1. ScGaAl (No. 187), Ge at the Ga position (Ge_{Ga}), on 1 of 12 sublattice sites: PBEsol (remark: doubtful) substitution energy E_sub 0.2 eV
2. V2AlN (11-20) surface (No. 166), thickness t = 7.1 Å: PBEsol γ_surf 2.4 J/m²
3. Sc6PtSe2 (10-10) surface (No. 189), thickness t = 6.5 Å: r2SCAN mean density of states in a window of roughly ±0.2 eV centred on EF 1.212 states/eV per atom
4. ordered Ga0.8Al0.2P0.6Sb0.4 (010) surface (No. 8), thickness t = 8.1 Å: PBEsol EA 4.2 eV
5. Y6RuI10 (No. 2), neutral I self-interstitial (I_{i}), 34-site supercell, all Δμ = 0 relative to the elemental phases: MACE-MPA-0 (machine-learned potential) defect formation enthalpy ΔHf -0.6 eV
6. HfWPd2Si2 (No. 31): HSE06 calculated bandgap 0.0 eV
7. ordered Cd0.375Zn0.625O (No. 6): r2SCAN effective mass of electrons 0.10 m_0
8. ordered Sr0.8Ca0.2S (100) surface (No. 139), thickness t = 6.3 Å: r²SCAN+rVV10 γ_surf 1.1 J/m²
9. MgCu4P2, (001) surface slab, slab thickness of about 9 Å, indexed in the ordered cell, Mg atoms nearest the surface replaced with Ca: r2SCAN work function 4.2 eV
10. TlF, (010) film, about 9 Å thick, with In for the outermost Tl: rMGGAC E_vac − E_VBM 5.4 eV
11. spinel Ni2GeO4, Mn at the Ge position (Mn_{Ge}), on 1 of 8 sublattice sites: r²SCAN-L (remark: doubtful) calculated max. energy gap near EF 0.453 eV
12. SrAl2O4 (No. 5): LDA atomic volume 13 A^3/atom [experiment: SrAl2O4 (P21): volume = 13.71 Å³/atom (diffraction)]
13. ordered Hf0.5Ti0.5PtSe4, Al at the Pt position (Al_{Pt}) (site 1 of 2) in a sheet, on 1 of 4 sublattice sites: AM05 calculated max. energy gap near EF 0.515 eV, calculated energy gap between occupied and unoccupied states 0.000 eV
14. Ni4Cu3Al (100) surface (No. 139), thickness t = 9.0 Å: N12 work function 4.4 eV
15. Cd2Hg3ZnS6 (No. 156): PBE0 calculated max. energy gap near EF 1.797 eV, calculated energy gap between occupied and unoccupied states 1.797 eV
16. Ni2AuZn (No. 119): PBEsol cell parameter a 3.731 Å, lattice parameter c 7.263 Å, ρ 12.48 g/cm3, avg. NN distance rNN 2.603 Å, shortest interatomic contact 2.603 Å
17. KRbZrCl4Br2 (No. 82): r2SCAN (remark: doubtful) harmonic average of the effective mass of holes over crystal directions 2.250 m_0
18. Ba5Ag3 (No. 69), In at the Ag position (In_{Ag}) (10-fold site), on 1 of 12 sublattice sites: PBEsol cell parameter a 12.33 Å, lattice constant b 12.36 Å, lattice parameter c 16.20 Å, average bond length at the dopant site (10 nearest neighbors) 3.754 Å, volume change per atom 0.606 %
19. ordered Hf0.2Zr0.8N (No. 139): r2SCAN cell parameter a 3.232 Å, lattice parameter c 22.88 Å
20. NiBiF5 (No. 15), O at the F position (O_{F}) (site 1 of 3), on 1 of 20 sublattice sites: r2SCAN (remark: not the ground state) total magnetization of the cell 9 μB, maximum atom-resolved spin moment 1.902 μB
21. Li2Ba2SbBi (11-20) surface (No. 187), thickness t = 12.3 Å: LDA (remark: doubtful: it includes the strain energy of another functional's geometry) γ_surf 0.7 J/m²
22. SnGe6 (Imm2), Al substituting for Ge (site 2 of 7), 1 in 24: HSE06 mean density of states in a window of roughly ±0.4 eV centred on EF 0.124 states/eV per atom
23. Ba2Pd4AuGe3 (No. 115): N12 mean density of states in a window of roughly ±0.4 eV centred on EF 0.545 states/eV per atom
24. PdSe2 (Pa-3), Y substituting for Pd, 1 in 8: r2SCAN mean density of states in a window of roughly ±0.4 eV centred on EF 0.543 states/eV per atom
25. ordered Ta1.25Nb0.75C (No. 8), neutral Ta monovacancy (V_{Ta}) (site 2 of 5), 36-atom supercell: r2SCAN mean density of states in a window of roughly ±0.4 eV centred on EF 0.400 states/eV per atom
26. SnSSe (No. 160), neutral Se monovacancy (V_{Se}) (site 1 of 2), 24-site supercell, all Δμ = 0 relative to the elemental phases: PBEsol defect formation enthalpy ΔHf 1.1 eV
27. AuAg (001) surface (No. 74), thickness t = 16.2 Å: r2SCAN mean density of states in a window of roughly ±0.2 eV centred on EF 0.274 states/eV per atom
28. Sr2MgAu4Ge3 (No. 115): r2SCAN mean density of states in a window of roughly ±0.4 eV centred on EF 0.383 states/eV per atom
29. Ir2CoGa4 (No. 166), Ru at the Ir position (Ru_{Ir}), on 1 of 8 sublattice sites: r2SCAN cell parameter a 4.188 Å, lattice parameter c 20.03 Å, average bond length at the dopant site (11 nearest neighbors) 2.631 Å, volume change per atom -0.190 %
30. stannite Cu2CdGeTe4, Y at the Cd position (Y_{Cd}), on 1 of 4 sublattice sites: r2SCAN calculated max. energy gap near EF 0.265 eV, calculated energy gap between occupied and unoccupied states 0.000 eV
31. ordered YP0.8Sb0.2 (No. 166), Si at the P position (Si_{P}) (site 1 of 2), on 1 of 12 sublattice sites: r2SCAN mean density of states in a window of roughly ±0.4 eV centred on EF 0.186 states/eV per atom
32. InAlPAs (P-4m2), Ge substituting for P, 1 in 8: HSE06 calculated max. energy gap near EF 1.385 eV, calculated energy gap between occupied and unoccupied states 0.000 eV